hexagonal Br1 H1 I1 Y1 in P6$_3$mc (at a pressure of 3 GPa) was studied in HSE06+D3, where its calculated minimum vertical band gap equals 4.185 eV.
Within r2SCAN+D3(BJ), trigonal ordered WS$_{0.75}$Se$_{1.25}$ in P3m1 is found to have a calculated minimum vertical band gap of 0.769 eV.
In the lab, unstrained MgMoO4 (C2/m) shows a band gap of 4.97 eV (single crystal, optical absorption edge). Within HSE06, wolframite-type MgMoO$_4$ ((001) in-plane biaxial strain of -3.6%, no out-of-plane cell relaxation) is found to have a calculated minimum vertical band gap of 4.027 eV.
rhombohedral Bi1 F6 Na1 in R-3 was studied in GLLB-SC, where its calculated minimum vertical band gap equals 6.285 eV.